Calculated properties

r2SCAN run on ordered AlP0.5As0.25Sb0.25 in #111 (remark: doubtful: it includes the strain energy of another functional's geometry) finished: enthalpy of formation = -0.5 eV per atom
PBEsol run on Y3Sc2AlN6 in P3m1 (remark: doubtful: it includes the strain energy of another functional's geometry) finished: enthalpy of formation = -1.7 eV per atom
PBEsol+D3 run on Rb2Mg2SbBi in #99 finished: enthalpy of formation = -0.6 eV per atom
PBE+U run on Na4Cr3Fe3O12 in F222 finished: enthalpy of formation = -1.7 eV per atom
PBEsol run on Ca4AsSbO in #107 finished: enthalpy of formation = -1.7 eV per atom
vdW-DF-cx run on L11 PtCo in R-3m (remark: not the ground state) finished: enthalpy of formation = 0.0 eV per atom; vs experiment: PtCo (P4/mmm): formation enthalpy -25 kJ/mol (thermochemical compilation)
r2SCAN run on WNbSSe3 in #156 (remark: doubtful: it includes the strain energy of another functional's geometry) finished: enthalpy of formation = -0.8 eV per atom
MACE-MPA-0 (machine-learned potential) run on ordered Sn0.125Si0.375Ge0.5 in #121 finished: enthalpy of formation = 0.1 eV per atom
r2SCAN run on W3HfS8 in P-6m2 (remark: doubtful: it includes the strain energy of another functional's geometry) finished: enthalpy of formation = -1.0 eV per atom
PBEsol run on KGeI3 in #160 finished: enthalpy of formation = -0.9 eV per atom
PET-OMAD-S (machine-learned potential) run on NbTa5C6 in #164 finished: enthalpy of formation = -0.7 eV per atom
PET-OMat-S (machine-learned potential) run on SiC in #156 finished: enthalpy of formation = 0.2 eV per atom; vs experiment: SiC (phase not stated): formation enthalpy -65.3 kJ/mol (298 K, marked uncertain)
rev-vdW-DF2 run on YAlBN3 in #63 finished: enthalpy of formation = -1.0 eV per atom
r2SCAN+rVV10 run on CdSbSe3 in #12 (remark: doubtful: it includes the strain energy of another functional's geometry) finished: enthalpy of formation = -0.3 eV per atom
PBE+D3(BJ) run on ZrSeTe in Pm finished: enthalpy of formation = -1.1 eV per atom
PET-MAD-S 1.6 (machine-learned potential) run on ZrGa3 in #139 finished: enthalpy of formation = -0.5 eV per atom
PBEsol run on Zn3S2Se in #146 finished: enthalpy of formation = -0.8 eV per atom
PBE run on HfCo3C2 in #191 finished: enthalpy of formation = -0.1 eV per atom
PBE run on CoRu2Ni in #187 finished: enthalpy of formation = 0.1 eV per atom
rev-vdW-DF2 run on SnO in #216 finished: enthalpy of formation = -1.0 eV per atom; vs experiment: SnO (P4/nmm): formation enthalpy -285.8 kJ/mol (298 K, Barin thermochemical tables)
SevenNet-l3i5 (machine-learned potential) run on NaCuO in #123 finished: enthalpy of formation = -0.9 eV per atom
PBEsol run on HFeO2 in #62 finished: enthalpy of formation = -1.2 eV per atom; vs experiment: Fe2O3(H2O) (phase not stated): formation enthalpy -267.2 kcal/mol, or -1.448 eV/atom (298 K)
PET-OMAD-S (machine-learned potential) run on MgPb in #166 finished: enthalpy of formation = -0.1 eV per atom
MACE-MPA-0 (machine-learned potential) run on B2 NiZn finished: enthalpy of formation = -0.2 eV per atom